rVV10 run on TeSeF (P-1, triclinic) finished: volume = 22.8 Å³/atom
DFT (r2SCAN) run on Sc4AsTeSe3 (Cm, monoclinic) finished: volume = 23.5 Å³/atom
DFT-PBEsol run on Sc2AlN3 (C2/m) finished: volume = 10.2 Å³/atom
DFT-PBEsol run on ZnSi2O5 (Cmcm, orthorhombic) finished: volume = 9.6 Å³/atom
SevenNet-l3i5+D3(BJ) (machine-learned potential) run on ordered Hf0.25Ti0.75Se2 (P1, triclinic) finished: volume = 20.4 Å³/atom
r²SCAN+D3(BJ)-ATM+SOC run on VTaB4 (P6/mmm, hexagonal) finished: volume = 8.4 Å³/atom
SevenNet-l3i5 (machine-learned potential) run on RhSbO4 (P21/c, monoclinic) finished: volume = 11.7 Å³/atom
r²SCAN+rVV10 run on PbPo (Fm-3m, cubic) finished: volume = 36.2 Å³/atom; vs experiment: volume = 35.77 Å³/atom (diffraction)
BLYP+D3 run on ordered Mg0.5Hg0.5Se0.25Te0.75 (Pm, monoclinic) finished: volume = 33.2 Å³/atom
DFT (r2SCAN) run on CaPt2 (P63/mmc) finished: volume = 18.7 Å³/atom
DFT (r2SCAN) run on Co3Si (Pm-3m, cubic) finished: volume = 10.9 Å³/atom
EAM (force field) run on Cu2Ni3Co (P3m1, trigonal) finished: volume = 11.2 Å³/atom
DFT (r2SCAN) run on Zr2HfBa2O8 (C2/m, monoclinic) finished: volume = 16.5 Å³/atom
DFT-PBEsol run on K2MnCl4Br2 (I4/mmm) finished: volume = 26.1 Å³/atom
DFT (r2SCAN) run on orthorhombic LaYO3 (Pnma) finished: volume = 15.3 Å³/atom
rVV10 run on TiGeTe6 (C2/m) finished: volume = 30.8 Å³/atom
PET-OMat-S+D3(BJ) (machine-learned potential) run on HfAgLiBa2S5 (P-1, triclinic) finished: volume = 23.3 Å³/atom
PET-OMAD-S+D3(BJ) (machine-learned potential) run on Sb6STe8 (Cm, monoclinic) finished: volume = 28.9 Å³/atom
DFT-PBEsol run on In2Co2Y3La (Cm, monoclinic) finished: volume = 23.5 Å³/atom
HISS run on WLaN2 (C2/m, monoclinic) finished: volume = 14.2 Å³/atom
DFT (r2SCAN) run on ZnLiNaSe2 (C2/m, monoclinic) finished: volume = 22.2 Å³/atom
rigid-ion Morse (force field) run on Li4GeO4 (Cmcm, orthorhombic) finished: volume = 9.8 Å³/atom; vs experiment: volume = 9.60 Å³/atom (diffraction)
MACE-MPA-0 (machine-learned potential) run on CuSc3O (Cmcm, orthorhombic) finished: volume = 16.2 Å³/atom
PET-OMat-S (machine-learned potential) run on Cs2Te3 (Cmc21) finished: volume = 48.3 Å³/atom